Q: What does PBEsol give for SrCuGaP2 in I-4m2?
A: The E_form is -0.58 eV per atom.

Q: What does MACE-MPA-0 (machine-learned potential) give for geikielite (magnesium titanium trioxide) in R3̄?
A: The average volume per atom is 10.6 A^3/atom.
Measurements on it find a volume of 10.26 Å³/atom (diffraction).